r2SCAN gives C8H18ClLiN2O4 [No. 43] an electronic band gap at the r2SCAN level without SOC of 5.14 eV.
r2SCAN gives C12H18CdN10O10P2 [P-1] an electronic band gap at the r2SCAN level without SOC of 3.34 eV.
r2SCAN predicts that Na6SnI8 [Fm-3m] has an electronic band gap at the r2SCAN level without SOC of 2.99 eV.
r2SCAN predicts that LiBaAlAs2 [C2/m] has an electronic band gap at the r2SCAN level without SOC of 1.01 eV.
r2SCAN gives Cs2LiS4V [No. 70] an electronic band gap at the r2SCAN level without SOC of 1.78 eV.
r2SCAN predicts that ordered Na0.75Li0.25TlBr2 [No. 166] has an electronic band gap at the r2SCAN level without SOC of 2.82 eV.
r2SCAN predicts that roterbärite (BiCuPdSe3) has an electronic band gap at the r2SCAN level without SOC of 0.48 eV.
r2SCAN gives BaSiO3 [P212121] an electronic band gap at the r2SCAN level without SOC of 5.36 eV.
r2SCAN gives CsFPbSe [No. 166] an electronic band gap at the r2SCAN level without SOC of 1.91 eV.
r2SCAN predicts that CaF6K4 [No. 167] has an electronic band gap at the r2SCAN level without SOC of 7.08 eV.
r2SCAN predicts that Po4Ra3Sr [No. 65] has an electronic band gap at the r2SCAN level without SOC of 1.98 eV.
r2SCAN gives C8H10CdK2N2 [No. 15] an electronic band gap at the r2SCAN level without SOC of 5.26 eV.
r2SCAN predicts that B2H12Li2N2 [No. 19] has an electronic band gap at the r2SCAN level without SOC of 6.71 eV.
r2SCAN predicts that α-BiI [C2/m] has an electronic band gap at the r2SCAN level without SOC of 0.94 eV. As measured, BiI (C2/m) has a band gap of 0.17 eV (roughly, a direct gap, at 80 K, by angle-resolved photoemission, on a single crystal).
r2SCAN gives C9H12O4 [No. 2] an electronic band gap at the r2SCAN level without SOC of 3.72 eV.
r2SCAN gives AgNbO3 [No. 57] an electronic band gap at the r2SCAN level without SOC of 2.09 eV. In the lab, it shows a band gap of 2.8 eV (polycrystal, UV-vis absorption).
r2SCAN gives CdCl2O2Pb2 [No. 12] an electronic band gap at the r2SCAN level without SOC of 2.77 eV.
r2SCAN predicts that AsCs3Te3 [No. 12] has an electronic band gap at the r2SCAN level without SOC of 1.49 eV.
r2SCAN predicts that AgMoO4Tl [No. 11] has an electronic band gap at the r2SCAN level without SOC of 2.80 eV.
r2SCAN predicts that Cs5H3I2 [No. 12] has an electronic band gap at the r2SCAN level without SOC of 3.18 eV.
r2SCAN gives SrSeO4 [I41/a] an electronic band gap at the r2SCAN level without SOC of 4.57 eV.
r2SCAN gives PoSn [No. 160] an electronic band gap at the r2SCAN level without SOC of 0.15 eV.
r2SCAN gives C24H36N2O6S2 [P-1] an electronic band gap at the r2SCAN level without SOC of 2.36 eV.
r2SCAN predicts that Li3O3Sb [No. 217] has an electronic band gap at the r2SCAN level without SOC of 3.31 eV.